Within SevenNet-l3i5 (machine-learned potential), intermetallic ScTaGa in P4/nmm (remark: without LO-TO splitting) is found to have a top zone-centre optical mode of 217 cm⁻¹.
intermetallic V3Mo5 in P4/mmm (at 16 GPa) was studied in r²SCAN (remark: without LO-TO splitting), where its top zone-centre optical mode equals 336 cm⁻¹.
YBiO2I2 in P4mm (+3% biaxial strain in the (001) plane, other dimensions held) was studied in HSE06+D3(BJ) (remark: without LO-TO splitting), where its top zone-centre optical mode equals 465 cm⁻¹.
BiNbO4 in Cmc21 was studied in HISS (remark: without LO-TO splitting), where its top zone-centre optical mode equals 934 cm⁻¹. Experimentally, BiNbO4 (Pnna) has a highest zone-centre phonon of 894 cm⁻¹ (powder, Raman scattering at room temperature).
Within PET-MAD-S 1.6 (machine-learned potential), SnGe4Se2Te3 in Cm (remark: without LO-TO splitting) is found to have a top zone-centre optical mode of 193 cm⁻¹.
intermetallic LaTi2Ir3 in P4/mmm was studied in r²SCAN (remark: without LO-TO splitting), where its top zone-centre optical mode equals 327 cm⁻¹.
Within GGA-PBEsol, BaCu2GeS4 in P3121 (+1.6% biaxial strain in the (0001) plane) (remark: without LO-TO splitting) is found to have a top zone-centre optical mode of 376 cm⁻¹.
Within r²SCAN, the copper nickel tin antimonide Cu4Ni2Sn3Sb3 in R32 (+1% biaxial strain in the (11-20) plane) (remark: without LO-TO splitting) is found to have a top zone-centre optical mode of 230 cm⁻¹.
intermetallic CrFe2Rh in I4/mmm was studied in MACE-MPA-0 (machine-learned potential) (remark: without LO-TO splitting), where its top zone-centre optical mode equals 219 cm⁻¹.
ordered Sn0.5Si0.5PbO4 in Cmmm was studied in GGA-PBEsol (remark: without LO-TO splitting), where its top zone-centre optical mode equals 714 cm⁻¹.
ordered YTe0.5S0.5 in R3m was studied in LDA (remark: without LO-TO splitting), where its top zone-centre optical mode equals 325 cm⁻¹.
intermetallic Ti3RhCo2 in P4/mmm was studied in r²SCAN (remark: doubtful; without LO-TO splitting), where its top zone-centre optical mode equals 294 cm⁻¹.
Within GGA-PBEsol, Al4AsSb3 in Pmm2 (remark: without LO-TO splitting) is found to have a top zone-centre optical mode of 347 cm⁻¹.
Within PET-OMat-S (machine-learned potential), the strontium rhodium silicide SrRhSi in P4/nmm (remark: without LO-TO splitting) is found to have a top zone-centre optical mode of 349 cm⁻¹.
the lanthanum silver oxide La2Ag2O5 in C2/m (-4.5% biaxial strain in the (100) plane) was studied in SevenNet-l3i5 (machine-learned potential) (remark: without LO-TO splitting), where its top zone-centre optical mode equals 626 cm⁻¹.
AgCaSeBr in R-3m was studied in HSE06+D3 (remark: without LO-TO splitting), where its top zone-centre optical mode equals 243 cm⁻¹.
the calcium yttrium cobalt germanide CaYCo2Ge2 in P-3m1 was studied in HSE (remark: without LO-TO splitting), where its top zone-centre optical mode equals 240 cm⁻¹.
Within SevenNet-0 (machine-learned potential), RhCuAl in P-3m1 (remark: without LO-TO splitting) is found to have a top zone-centre optical mode of 282 cm⁻¹.
Within MACE-MPA-0 (machine-learned potential), the beryllium calcium oxide BeCa3O4 in I-42m (remark: doubtful: it relaxed to a cell whose proportions differ from the given one's by over 8%; without LO-TO splitting) is found to have a top zone-centre optical mode of 572 cm⁻¹.
Al2In3N2P3 in R3m (+2.4% uniaxial strain along [1-100]) was studied in PET-OMAD-S (machine-learned potential) (remark: without LO-TO splitting), where its top zone-centre optical mode equals 689 cm⁻¹.
ordered Mg0.25Hg0.25Zn0.5S in R3m was studied in HSE (remark: without LO-TO splitting), where its top zone-centre optical mode equals 380 cm⁻¹.
Within rVV10, ordered Zr0.5Ti0.5S3 in Pm (+1.8% shear strain between [010] and [001]) (remark: without LO-TO splitting) is found to have a top zone-centre optical mode of 534 cm⁻¹.
ordered In0.5Al1.5NP in Cm was studied in GGA-PBEsol (remark: without LO-TO splitting), where its top zone-centre optical mode equals 527 cm⁻¹.
ordered BaAg4Zn0.5Hg0.5 in P-6m2 was studied in HSE (remark: without LO-TO splitting), where its top zone-centre optical mode equals 174 cm⁻¹.
Within GGA-PBEsol, the calcium palladium ruthenium silicide CaPdRuSi2 in I-4m2 (remark: without LO-TO splitting) is found to have a top zone-centre optical mode of 418 cm⁻¹.
TaMo8 in I4/mmm (at 4.5 GPa) was studied in GGA-PBEsol (remark: without LO-TO splitting), where its top zone-centre optical mode equals 281 cm⁻¹.
Within EAM (force field), TiAgCu4 in F-43m (remark: without LO-TO splitting) is found to have a top zone-centre optical mode of 357 cm⁻¹.
Within HSE06+D3(BJ), ordered AlSe0.75S0.25 in Cm (remark: without LO-TO splitting) is found to have a top zone-centre optical mode of 489 cm⁻¹.
Ti2SiSn in I-4m2 (on the lattice of Ti2AlSn) was studied in GGA-PBEsol (remark: without LO-TO splitting), where its top zone-centre optical mode equals 278 cm⁻¹.
Within HSE06+D3, ordered AlTeCl0.5Br0.5 in Cm (remark: without LO-TO splitting) is found to have a top zone-centre optical mode of 530 cm⁻¹.
Within GGA-PBEsol, the hafnium boride Hf3B4 in Immm (remark: without LO-TO splitting) is found to have a top zone-centre optical mode of 743 cm⁻¹.
Within PET-OMat-S (machine-learned potential), intermetallic LaNi3Cu2 in P6/mmm (-1.2% biaxial strain in the (0001) plane) (remark: without LO-TO splitting) is found to have a top zone-centre optical mode of 286 cm⁻¹.